DFT results

PBEsol gives hcp Co a ρ0λ averaged over transport directions of 5.993 10⁻¹⁶ Ω m², a bulk resistivity × MFP, basal plane of 7.007 10⁻¹⁶ Ω m² and a ρ × λ parallel to the c axis of 4.648 10⁻¹⁶ Ω m². When Co (P63/mmc) is measured, the product of resistivity and mean free path is 12.2 10⁻¹⁶ Ω m² (film, by Fuchs' model, Fuchs-Sondheimer fit of resistivity against thickness).
PBEsol gives MnS (space group I4/mmm) a ρ0λ averaged over transport directions of 7.904 10⁻¹⁶ Ω m², a bulk resistivity × MFP, basal plane of 7.878 10⁻¹⁶ Ω m² and a ρ × λ parallel to the c axis of 7.955 10⁻¹⁶ Ω m².